Simulation summary

In the lab, Mg0.25Zn0.75O (alloy, wurtzite, P63mc) shows a band gap of 3.8 eV (film, 300 K, optical absorption). With GW (G₀W₀@PBE), we obtain for MgZn3O4 (P3m1) (-3% uniaxial strain along [0001]) a computed Eg^dir of 2.618 eV. Calculations on TaMoS4 (P-6m2) (+1.5% biaxial strain in the (0001) plane) with PBE yield an electronic density of states near the Fermi level (within about 0.2 eV) of 0.398 states/eV per atom. With PBE, we obtain for LaCr2BO6 (R32) a net spin moment of 0.00 μB/atom. Calculations on HfZrCuP (P21/m) with PBE yield a mean atomic volume of 16.9 A^3/atom. Calculations on a 2D form of In6Se5S (-1.2% biaxial strain in its plane) with LDA yield an electron affinity of 4.41 eV. Measurements on unstrained K2Sn2O3 (R-3m) find a volume of 21.28 Å³/atom (diffraction). Calculations on cubic K2Sn2O3 (+0.8% biaxial strain in the (111) plane) with PBEsol yield a mean atomic volume of 20.8 A^3/atom. Calculations on MgBi2SnO6 (Cm) with HSE06 (remark: doubtful: the step to a band edge, which was taken from another method's bands, may not hold here) yield a computed electronic band gap of 4.08 eV. With PBEsol, we obtain for AlSi2O6 (C222) (-3% biaxial strain in the (001) plane, other dimensions held) a nearest-neighbor distance averaged over all atoms of 1.608 Å, a distance from oxygen to the closest atom in its first coordination shell of 1.592 Å and a largest O–ligand distance in the first coordination shell of 1.710 Å. Calculations on Ag2CuSn (Pm) (+1.6% uniaxial strain along [010]) with PBE yield a mean atomic volume of 18.0 A^3/atom. With PET-OMAD-S (machine-learned potential), we obtain for GaAl2As2Sb (P3m1) a formation energy of -0.26 eV/atom. With PBE, we obtain for W2Se3Te (P3m1) (remark: doubtful: it includes the strain energy of another functional's geometry) a formation energy of -0.36 eV/atom. Calculations on GaTaC2 (P63mc) with PET-OMat-S (machine-learned potential) yield a formation energy of 0.25 eV/atom. With HSE06@PBE, we obtain for Cd4HgZnS6 (Cm) a computed Eg^dir of 1.672 eV. With PW91, we obtain for alpha-quartz SiO2 (P3221) (+3% uniaxial strain along [0001]) (remark: doubtful) a hole eff. mass (directional harmonic avg.) of 3.243 m₀. Calculations on InGaSSe (P-6m2) with PBE+D3(BJ) yield a mean atomic volume of 25.3 A^3/atom. Calculations on CdHgSe2 (P3m1) (+1.2% uniaxial strain along [1-100]) with PBE yield an average strain perpendicular to the loading direction of -0.428 %. As measured, unstrained SiC (4H, P63mc) has a = 3.073, c = 10.053 Å (300 K, X-ray diffraction) and a density of 3.22 g/cm³ (298 K, from lattice parameters). With PBEsol, we obtain for 4H-silicon carbide (P63mc) (-0.5% biaxial strain in the (10-10) plane) a c-axis length of 10.04 Å, a crystal density of 3.231 g/cc, a nearest-neighbor distance averaged over all atoms of 1.882 Å, a distance from silicon to the closest atom in its first coordination shell of 1.881 Å, a largest Si–ligand distance in the first coordination shell of 1.890 Å and an ε⊥ (normal to the (10-10) plane) of 0.180 %. In experiments on WO2 (P21/c), the formation enthalpy is -587 kJ/mol, or -2.03 eV/atom. With LDA, we obtain for rutile WO2 (P42/mnm) a formation energy of -2.32 eV/atom. With PBEsol, we obtain for Li3In (Fm-3m) an elastic constant C44 of 28.51 GPa and a ν (Hill average) of 0.257. Calculations on BiTiO3 (Pm-3m) (at 8 GPa) with PBE yield a mean atomic volume of 12.1 A^3/atom. Calculations on NbMoTiVSi4 (Pmm2) (+2.4% biaxial strain in the (010) plane) with PBEsol yield a largest Si–ligand distance in the first coordination shell of 3.159 Å and an ε⊥ (normal to the (010) plane) of -2.304 %. Calculations on a sheet of MgI2 with r2SCAN yield an electron affinity of 2.36 eV. Calculations on In4AlAs5 (R3m) with PBEsol yield a mean atomic volume of 27.1 A^3/atom. With PBE+D3, we obtain for Al4TeSe2S (P3m1) a mean atomic volume of 25.8 A^3/atom.